Calculations on triclinic MgPb3S2SeTe [P1] with PET-MAD-S 1.6 (machine-learned potential) yield a volume of 27.7 Å³ per atom. Calculations on triclinic C8H26Al2N4 [P-1] (biaxially strained by +1% in the (001) plane) with HSE06+D3 yield a volume of 8.4 Å³ per atom. Calculations on rhombohedral Br6KRe [R-3] with PBEsol yield a volume of 31.9 Å³ per atom. Calculations on TiGeO4 [I-4] (+1.5% biaxial strain in the (001) plane) with PBEsol yield a volume of 21.6 Å³ per atom. Calculations on alpha-NiS [P63/mmc] (-2.25% biaxial strain in the (0001) plane) with LDA yield a volume of 12.1 Å³ per atom. Experimentally, unstrained NiS (P63/mmc) has a volume of 13.60 Å³/atom (diffraction). With PBEsol, we obtain for rhombohedral C5Si2Ti2W [R3m] a volume of 11.8 Å³ per atom. Calculations on D019 AlTi3 (biaxially strained by +0.5% in the (11-20) plane) with EAM (force field) yield a volume of 17.3 Å³ per atom. In the lab, unstrained AlTi3 (P63/mmc) shows a volume of 16.72 Å³/atom (300 K, diffraction). With PBEsol, we obtain for orthorhombic Al6Nb2Ta3 [Cmmm] a volume of 16.3 Å³ per atom. Calculations on LiTaIrAl [F-43m] with r²SCAN yield a volume of 14.4 Å³ per atom. Calculations on orthorhombic Ag5Si [Amm2] with PBEsol yield a volume of 16.3 Å³ per atom. With r²SCAN, we obtain for Y3Pd2Al7 [R-3m] a volume of 18.8 Å³ per atom. With r2SCAN+D3(BJ), we obtain for monoclinic C8H6Se2 [P2_1/c] (pressure: 6 GPa) a volume of 9.6 Å³ per atom.